compound; space group; case; experimental value; theory; result
Mg3Ga2Al; Ibam; -; -; r2SCAN; "lattice constant a 5.734 angstrom; lattice parameter b 14.07 angstrom; unit cell dimension c 5.834 angstrom; ρ_calc 3.377 g/cm^3; average nearest-neighbour interatomic distance 2.713 angstrom; closest atom–atom distance 2.677 angstrom"
PdAgZn2; Fm-3m, No. 225; -; -; r2SCAN; lattice constant a 6.168 angstrom
Mn2FeAl3; P4/mmm, No. 123; Ga replacing Al (Ga(Al)) (13-fold site), 1/12 substitution; -; r2SCAN; "lattice constant a 2.826 angstrom; unit cell dimension c 9.761 angstrom; average distance from the impurity site to the 13 nearest atoms 2.646 angstrom; ΔV_atom/V_atom 0.082 %"
Ba8RhAu4; R-3m; -; -; r2SCAN; "lattice constant a 9.333 angstrom; unit cell dimension c 22.60 angstrom"
HfRh2Ag; P4/mmm, No. 123; -; -; r2SCAN; "lattice constant a 4.125 angstrom; unit cell dimension c 3.705 angstrom"
HfTiNi2Si2; Pmn21; -; -; r2SCAN; "lattice constant a 3.712 angstrom; lattice parameter b 6.265 angstrom; unit cell dimension c 7.074 angstrom"
NdBi2O4I; P4/mmm, No. 123; -; a = 3.96, c = 9.611 Å (diffraction); PBEsol; "lattice constant a 3.946 angstrom; unit cell dimension c 9.498 angstrom; ρ_calc 8.456 g/cm^3; average nearest-neighbour interatomic distance 2.440 angstrom; Bi–neighbour distance averaged over the 4 closest atoms 2.251 angstrom"
Pb3CdS2Se2; R3m, No. 160; P replacing S (P(S)) (next to 3 Cd and 3 Pb), 1/8 substitution; -; r2SCAN; "lattice constant a 4.194 angstrom; unit cell dimension c 41.30 angstrom; average distance from the impurity site to the 6 nearest atoms 2.840 angstrom; ΔV_atom/V_atom -0.411 %"
HfTiS2Se2; C2/m, No. 12; -; -; HSE06+D3; "lattice constant a 13.66 angstrom; lattice parameter b 3.576 angstrom; unit cell dimension c 6.184 angstrom; ρ_calc 5.527 g/cm^3; average nearest-neighbour interatomic distance 2.486 angstrom; β (conventional cell) 116.9 °"
Hg2Zn4S3Se3; P1, No. 1; -; -; r2SCAN; "lattice constant a 3.991 angstrom; lattice parameter b 6.611 angstrom; unit cell dimension c 10.68 angstrom"
In3Se4; R-3m, No. 166; Sb replacing In (Sb(In)) (6-fold site), 1/12 substitution; -; r²SCAN+rVV10; "lattice constant a 4.013 angstrom; unit cell dimension c 38.22 angstrom; average distance from the impurity site to the 6 nearest atoms 2.860 angstrom; ΔV_atom/V_atom 0.770 %"
Sr3CaS4; Cmmm, No. 65; N replacing S (N(S)) (next to 1 Ca and 5 Sr), 1/16 substitution; -; HSE06; "lattice constant a 8.392 angstrom; lattice parameter b 11.86 angstrom; unit cell dimension c 4.164 angstrom; average distance from the impurity site to the 6 nearest atoms 2.832 angstrom; ΔV_atom/V_atom -1.892 %"